DFT results

(110) ZnPb surface (Pm-3m), 12.9 Å film by WC => surface energy σ 0.62 J/m²
TaNb2MoAs8 (Cm), Al substituting for As (next to 3 Nb and 2 Ta), 6.25% Al by GGA-PBEsol => a-axis length 13.60 Å, b-axis lattice constant 3.324 Å, c-axis length 9.336 Å, doped-site bond distance d_avg, averaged over the 5 nearest neighbours 2.800 Å, change in cell volume per atom 0.094 %
(110) orthorhombic LiGaS2 surface, 10.1 Å film by GGA-PBEsol => calculated direct band gap 1.846 eV; vs observed: bulk LiGaS2 (orthorhombic Pna21): band gap = 4.15 eV (single crystal, optical absorption)
Cs2MnH6 (Fm-3m) by r²SCAN => net spin moment 0.33 μ_B/atom